gallium(III) nitride, Br<sub>i</sub> diffusion, wurtzite, 1- charge state
functional: CCSD(T) embedded in RPA+
remark: this method missed its lab check
migration energy E<sub>m</sub> for 3D transport: 1.49 eV

InGaZnO4 (space group P2/m), Zn on Ga's site next to a vacancy of O, an ordered alloy
functional: PBE0
(1+/1-) CTL above the VBM: 3.32 eV

Ti<sub>5</sub>CN<sub>4</sub> (space group R-3m, no. 166), Vac<sub>N</sub><sup>0</sup>, N-rich chemical potential, lattice site 6c, frac. coords. [0, 0, 0.1]
functional: DFT (r2SCAN)
unrelaxed E<sub>form</sub>: 3.36 eV
total moment difference (final − initial): 0.0 μ_B

ZrOTe (space group P4/nmm), Te vacancy
functional: r2SCAN+rVV10 with HSE06 band edges
remark: further charges may be stable
(2+/0) CTL above the VBM: 0.91 eV
(2+/0) CTL below the CBM: 0.38 eV

Fe3GaGe2 (space group P6/mmm), (10-10) surface, ending in Ge over 2 Fe
functional: DFT (r2SCAN)
work function: 4.48 eV

palladium thiophosphate (space group P-3m1, no. 164), F<sub>S</sub>, crystallographic site 2d, x/a = 1/3, y/b = 2/3, z/c = 0.6
functional: r2SCAN+rVV10 with HSE06 band edges
(1+/1-) CTL above the VBM: 1.88 eV
(1+/1-) CTL below the CBM: 0.72 eV

Nb<sub>5</sub>Ge<sub>3</sub>B (space group P6<sub>3</sub>/mcm, no. 193)
functional: DFT (r2SCAN)
atomic volume: 15.4 A^3/atom

SnMg<sub>2</sub>GeP<sub>4</sub> (space group I-4, no. 82), Al<sub>Ge</sub>, Δμ at the growth limit of lowest defect ΔH<sub>f</sub>
functional: r2SCAN with HSE06 band edges
remark: further charges may be stable
E<sub>form</sub> at the VBM (q = +1): 1.67 eV
E<sub>form</sub> at the VBM (q = 0): 1.31 eV
E<sub>form</sub> at the VBM (q = -1): 1.50 eV

hexagonal lanthana (space group P-3m1, no. 164)
functional: DFT (r2SCAN)
atomic volume: 16.4 A^3/atom
measured: La2O3 (Ia-3): volume 18.62 Å³/atom (diffraction)

diamond-cubic germanium, C<sub>Ge</sub>-F<sub>i</sub>
functional: hybrid DFT (HSE06)
net magnetic moment of the defect with charge +1: 0 μ_B
net magnetic moment of the defect with charge -1: 0 μ_B

Ca2GeSiN4 (space group I-4), V on Ge's site
functional: r2SCAN with HSE06 band edges
unpaired electron number in the q = +1 state: 0.00
unpaired electron number in the q = 0 state: 1
unpaired electron number in the q = -1 state: 2
unpaired electron number in the q = -2 state: 3
unpaired electron number in the q = -3 state: 4

strontium dialuminate (space group C2/c, no. 15), Vac<sub>Sr</sub>
functional: r2SCAN with HSE06 band edges
remark: further charges may be stable
(1-/2-) CTL above the VBM: 1.56 eV
(1-/2-) CTL below the CBM: 3.99 eV